Simulation summary

Compound & Symmetry & Functional & Remark & Volume [Å³/atom] & lab value \\
\hline
ordered PtSe$_{0.125}$S$_{0.875}$ & P1 & PBEsol & - & 17.1 & - \\
YNpSb$_2$ & P4/mmm & r²SCAN & - & 30.9 & - \\
InSbTe$_2$ & P2$_1$/m & BEEF-vdW & - & 34.1 & - \\
BSi2P & I-42d & r2SCAN+D3(BJ) & - & 15.1 & - \\
In5P2As2Sb & Cm & HSE06 & - & 28.5 & - \\
Zr$_4$I$_4$Br$_3$Cl & P1 & LDA & - & 26.9 & - \\
SrZnGa$_3$ & Fmm2 & HSE06 & - & 21.0 & - \\
ScInSi$_2$O$_7$ & C2 & PBEsol & - & 11.8 & - \\
TiCrN & P4/nmm & PBEsol & - & 10.1 & - \\
NaCl-type HgS & - & r2SCAN+rVV10 & - & 20.8 & HgS (F-43m): volume 25.05 Å³/atom (diffraction) \\
Ti4InSbN2 & P-6m2 & PBEsol & - & 14.2 & - \\
TaW$_3$N$_4$ & C2 & r²SCAN & - & 10.3 & - \\
In2S3 & Cm & rVV10 & - & 23.6 & In2S3 (R-3c): volume 21.83 Å³/atom (diffraction) \\
La$_2$GaAl$_2$Ge & P$\bar{6}$m2 & r²SCAN & - & 24.1 & - \\
Nb$_5$VCr$_2$ & C2 & PBEsol & - & 15.4 & - \\
SrNi$_2$F$_6$ & P$\bar{3}$1m & SevenNet-0 (machine-learned potential) & - & 14.3 & - \\
Cr2O3 & Immm & PBEsol & not the ground state & 10.2 & Cr2O3 (R-3c): volume 9.66 Å³/atom (diffraction) \\
ordered Ta$_{0.5}$Nb$_{0.5}$Pd$_2$ & Cmmm & PBEsol & doubtful: it relaxed to a cell whose proportions differ from the given one's by over 8% & 15.6 & - \\
Ag$_2$SiS$_3$ & Cmc2$_1$ & r²SCAN & - & 21.3 & - \\
K$_3$NaCu$_4$S$_4$ & C2/m & PET-MAD-S 1.6+D3(BJ) (machine-learned potential) & - & 20.1 & - \\
AgAu$_3$GeSb$_3$ & Pm$\bar{3}$m & PET-OMat-S (machine-learned potential) & - & 23.1 & - \\
K$_2$Se$_5$ & C2/m & HSE06 & - & 29.7 & - \\
Ni$_3$GeSi & P$\bar{6}$m2 & PBEsol & - & 12.1 & - \\
Tl2LiAgIBrCl2 & Pmm2 & vdW-DF-cx & - & 28.8 & - \\